1. HfZrMo$_4$O$_{16}$ [Pm, monoclinic], +0.8% (001) biaxial strain: r2SCAN atomic volume 18.1 Å3/atom
2. TaCrGe [P-62m, hexagonal]: PBEsol atomic volume 14.2 Å3/atom
3. Hf$_3$Sn$_2$S$_3$Se$_7$ [P3m1, trigonal]: rev-vdW-DF2 atomic volume 24.7 Å3/atom
4. fluorite-type PtSn$_2$: PBEsol atomic volume 22.4 Å3/atom; vs measured: volume = 22.25 Å³/atom (diffraction)
5. Rb$_2$CdTiO$_4$ [I-4, tetragonal]: MACE-MPA-0 (machine-learned potential) atomic volume 19.6 Å3/atom
6. Cs$_2$PdH$_6$ [Fm-3m, cubic]: PBEsol atomic volume 19.4 Å3/atom
7. La2WO6 [Pmn21], -2.25% biaxial strain in the (001) plane: r2SCAN atomic volume 14.7 Å3/atom; vs measured: unstrained La2WO6 (Pmn21): volume = 15.04 Å³/atom (298 K, diffraction)
8. FeCo$_3$Ni$_{12}$ [P4/mmm, tetragonal]: PBEsol atomic volume 10.4 Å3/atom
9. C$_{12}$H$_8$Br$_2$CuN$_4$ [P-1, triclinic]: rVV10 atomic volume 11.9 Å3/atom; vs measured: volume = 12.29 Å³/atom (298 K, diffraction)
10. scheelite-type calcium molybdate [I4$_1$/a, tetragonal], +0.8% (100) biaxial strain: HSE06 atomic volume 13.3 Å3/atom; vs measured: unstrained CaMoO4 (I41/a): volume = 12.99 Å³/atom (298 K, diffraction)
11. Sb$_2$S$_2$Se [Immm, orthorhombic]: WC atomic volume 26.5 Å3/atom
12. NiVO3 [R-3]: r2SCAN atomic volume 9.6 Å3/atom
13. Zr$_2$VRh$_3$ [Immm, orthorhombic]: PET-OMat-S (machine-learned potential) atomic volume 17.0 Å3/atom
14. ReCr$_5$ [Cmmm, orthorhombic]: mBEEF atomic volume 11.6 Å3/atom
15. nitrogen [C2/c, monoclinic], at p = 4 GPa: BEEF-vdW atomic volume 16.0 Å3/atom
16. PAuF6 [Fm-3m]: SevenNet-l3i5 (machine-learned potential) atomic volume 18.5 Å3/atom
17. TiPtSe$_4$ [P2/m, monoclinic]: rev-vdW-DF2 atomic volume 21.7 Å3/atom
18. NiB$_4$ [R-3m, rhombohedral]: LDA atomic volume 7.0 Å3/atom
19. BaRuN$_3$ [Cmcm, orthorhombic]: PBEsol atomic volume 15.6 Å3/atom
20. Cu$_3$AsTe$_4$ [Pmn2$_1$, orthorhombic], +0.75% (001) biaxial strain: PBEsol atomic volume 26.1 Å3/atom
21. Ti3Co4Ag [P3m1]: EAM (force field) atomic volume 14.4 Å3/atom
22. Ir$_2$Rh$_4$Al$_3$Ga$_3$ [Pmmm, orthorhombic], uniaxial strain ∥ [100]: +0.8%: HSE12 atomic volume 13.3 Å3/atom
23. PtV$_2$Ge$_4$ [R-3m, rhombohedral]: MACE-MPA-0 (machine-learned potential) atomic volume 16.9 Å3/atom
24. PbCa$_2$CuSi$_2$O$_8$ [P-3m1, trigonal]: revTPSS atomic volume 12.2 Å3/atom